r2SCAN+rVV10 predicts that monoclinic CaFeO<sub>5</sub>As (C2/c) has a largest atomic moment of 3.68 μB, a magnetisation of 0.00 T and a lead of parallel spins over the best other order of -213 meV per magnetic atom.
DFT (PBE) predicts that orthorhombic calcium ferrate(IV) has a largest atomic moment of 2.63 μB, a magnetisation of 0.74 T, a size of the spin polarisation at Fermi level of 24 % and a lead of parallel spins over the best other order of 31 meV per magnetic atom. In experiments on CaFeO3 (Pnma), the ordered moment is 3.5 μB (for Fe, the larger of two Fe moments, in a spiral model, at 15 K, by neutron diffraction, on a powder).